Computed values

compound & symmetry & system & functional & remark & result & measured \\
\hline
Ba2AlTaO6 & P4/mmm & +2% biaxial strain in the (001) plane & DFT (PBEsol) & doubtful & average high-frequency dielectric constant 5.010 & - \\
YScSi2O7 & C2 & - & DFT (r2SCAN) & - & average high-frequency dielectric constant 3.224; long-wavelength refractive index n∞ averaged over polarisation directions 1.796 & - \\
SnSiO4 & #3 & - & DFT (PBE) & - & average high-frequency dielectric constant 2.983; long-wavelength refractive index n∞ averaged over polarisation directions 1.727 & - \\
TlCl & #225 & [001] axis strained uniaxially by +0.75% & DFT (PBEsol) & - & average high-frequency dielectric constant 4.190 & unstrained TlCl (Pm-3m): electronic permittivity = 5 (square of refractive index, labelled sodium D line) \\
wurtzite AlN & - & - & DFT (PBE) & - & average high-frequency dielectric constant 4.509; long-wavelength refractive index n∞ averaged over polarisation directions 2.123; refractive index difference ne − no 0.054 & electronic permittivity = 4.6, refractive index = 2.15 (at 413.3 nm) \\
GeSi2N4 & #6 & under an applied pressure of 20 GPa & DFT (r2SCAN) & - & average high-frequency dielectric constant 4.184 & - \\
Cs2AgBiBr6 double perovskite & - & [111] axis strained uniaxially by -1.5% & DFT (PBEsol) & - & average high-frequency dielectric constant 5.495; long-wavelength refractive index n∞ averaged over polarisation directions 2.344; refractive index difference ne − no -0.004 & - \\
NaMgAs & #129 & [001] axis strained uniaxially by +1.5% & DFT (PBE) & doubtful & average high-frequency dielectric constant 8.697 & - \\
AlInN2 & #166 & [0001] axis strained uniaxially by +2.25% & DFT (PBEsol) & - & average high-frequency dielectric constant 7.429 & - \\
tetragonal perovskite PbTiO3 & - & - & DFT (PBE) & - & average high-frequency dielectric constant 7.019; long-wavelength refractive index n∞ averaged over polarisation directions 2.649; refractive index difference ne − no -0.107 & electronic permittivity = 7 (300 K), refractive index = 2.668 (ceramic, at 633 nm) \\
cubic perovskite SrSnO3 & - & [001] axis strained uniaxially by +2% & DFT (PBE) & - & average high-frequency dielectric constant 4.508; long-wavelength refractive index n∞ averaged over polarisation directions 2.123 & - \\
Al2CO & #187 & under an applied pressure of 9 GPa & DFT-LDA & - & average high-frequency dielectric constant 5.151; long-wavelength refractive index n∞ averaged over polarisation directions 2.269; refractive index difference ne − no 0.091; minimum optical phonon frequency ω_min at the Γ point (imaginary modes negative) 322.8 cm⁻¹ & Al2CO (hexagonal, P63mc) at ambient pressure: refractive index = 2.16 (at 589 nm, along c) \\
corundum-type In2O3 & - & -0.8% isotropic strain within the (0001) plane & DFT (PBEsol) & doubtful & average high-frequency dielectric constant 5.022; long-wavelength refractive index n∞ averaged over polarisation directions 2.241 & unstrained In2O3 (Ia-3): electronic permittivity = 4.5, refractive index = 1.958 \\
alpha-cristobalite SiO2 & - & - & DFT (PBE) & - & average high-frequency dielectric constant 2.245 & electronic permittivity = 2.2 (along c) \\
GaAlP2 & #160 & -3% isotropic strain within the (0001) plane & DFT (PBE) & doubtful & average high-frequency dielectric constant 11.93; long-wavelength refractive index n∞ averaged over polarisation directions 3.454 & - \\
BiScSeTe2 & #160 & - & PBE+D3(BJ) & doubtful & average high-frequency dielectric constant 18.08 & - \\
rock-salt SrS & - & - & DFT-LDA & - & average high-frequency dielectric constant 4.995; long-wavelength refractive index n∞ averaged over polarisation directions 2.235; refractive index difference ne − no 0.000 & electronic permittivity = 4.36 (rock-salt), refractive index = 2.107 (at 589 nm, tabulated sodium D-line value) \\
Ga2AlP2As & #156 & - & DFT (PBE) & doubtful & average high-frequency dielectric constant 10.46 & - \\
beta-Si3N4 & P63/m & -2.4% biaxial strain in the (10-10) plane, other dimensions held & DFT (r2SCAN) & - & average high-frequency dielectric constant 3.969 & unstrained Si3N4 (P63/m): electronic permittivity = 4 \\
ScInN2 & #129 & - & DFT (PBE) & doubtful & average high-frequency dielectric constant 10.05; long-wavelength refractive index n∞ averaged over polarisation directions 3.170 & - \\
zinc-blende GaP & #216 & - & DFT (PBE) & - & average high-frequency dielectric constant 10.62; long-wavelength refractive index n∞ averaged over polarisation directions 3.260; refractive index difference ne − no 0.000 & electronic permittivity = 9.1 (cubic), refractive index = 3.37 (sphalerite) \\
hexagonal GaN & - & under an applied pressure of 12 GPa & PBE+D3(BJ) & - & average high-frequency dielectric constant 5.543; long-wavelength refractive index n∞ averaged over polarisation directions 2.354; refractive index difference ne − no 0.038 & GaN (P63mc) at ambient pressure: electronic permittivity = 5.35; GaN (wurtzite, P63mc) at ambient pressure: refractive index = 2.5 \\
YInN2 & #156 & - & DFT (PBEsol) & - & average high-frequency dielectric constant 9.496; long-wavelength refractive index n∞ averaged over polarisation directions 3.082 & - \\
AgYO2 & #166 & - & DFT (PBE) & - & average high-frequency dielectric constant 5.441; long-wavelength refractive index n∞ averaged over polarisation directions 2.333; refractive index difference ne − no -0.019 & - \\